Calculated properties

We ran PBEsol+DMFT on TiPtGe in P-6m2 and found that its largest long-lived d-shell local moment in the paramagnetic state is 0.152 μ_B, its largest instantaneous d-shell moment m_inst is 1.632 μ_B and its mass enhancement m*/m is 1.159. When V2PdCu in P4/mmm is calculated with r2SCAN meta-GGA, the phonon-limited basal-plane resistivity at 300 K is 25.89 micro-ohm cm, the c-axis resistivity due to electron-phonon scattering at 300 K is 33.43 micro-ohm cm, the λ is 0.582 and the electron mean free path at 300 K is 3.502 nm. When BeCd2S3 in Cmc2_1 is calculated with PET-OMAD-S+D3(BJ) (machine-learned potential), the volume per atom is 20 Å^3/atom. We ran r2SCAN meta-GGA on VNi5 in F-43m and found that its lowest zone-centre optic mode frequency (negative when imaginary) is 55.24 cm^-1. When K2Na2HgAs2 in R-3m is calculated with mBEEF, the effective mass of electrons is 0.29 m0. When Sc2SnSe4 in Fd-3m is calculated with TM (remark: doubtful: it includes the strain energy of another functional's geometry), the ΔE_f is -1.3 eV/atom. When NbTiSi in Fmmm is calculated with HSE06 hybrid DFT, the calculated bandgap energy is 0.0 eV. When Y2Zr2Zn3Cd in I4mm is calculated with r2SCAN meta-GGA, the ΔE_f is -0.3 eV/atom. When LiScSe2 in P-3m1 is calculated with TASK, the effective mass of electrons is 0.74 m0. When SrGa2Ge2O8 in P-3 is calculated with WC, the calculated bandgap energy is 3.1 eV. When SiGeO4 in Cc is calculated with r2SCAN meta-GGA (remark: without LO-TO splitting), the top zone-centre optical mode is 1119 cm^-1. We ran PET-OMAD-S (machine-learned potential) on ScTaO4 in I-4m2 and found that its volume per atom is 13 Å^3/atom. When Pb5S4Se in R3m is calculated with revPBE0, the calculated bandgap energy is 2.9 eV. We ran DSH on KNa2Au3P2 in R-3m (+4.5% shear deformation between [1-100] and [0001]) and found that its calculated E_g^dir is 1.481 eV. When silicon phosphide (SiP) in C2/m (-1.5% [010] uniaxial strain) is calculated with PET-MAD-S 1.6+D3(BJ) (machine-learned potential), the strain energy per atom is 2.155 meV/atom and the stress along the uniaxial loading direction (positive for tension) is -2.369 GPa. When 3R-tungsten disulfide in R3m (biaxially strained by +4.5% in the (0001) plane) is calculated with r2SCAN+D3(BJ), the lowest zone-centre optic mode frequency (negative when imaginary) is 283.5 cm^-1, the mean κ_lat (T = 300 K) is 82.21 W/(m·K), the lattice thermal conductivity κ_⊥ (normal to c) at 300 K is 121.3 W/(m·K) and the κ_l,avg (300 K, no isotope scattering) is 102.0 W/(m·K). In the lab, unstrained WS2 (P63/mmc) shows a thermal conductivity of 53 W/(m K) (bilayer) and a thermal conductivity of 124 W/(m K) (in the basal plane, 295 K).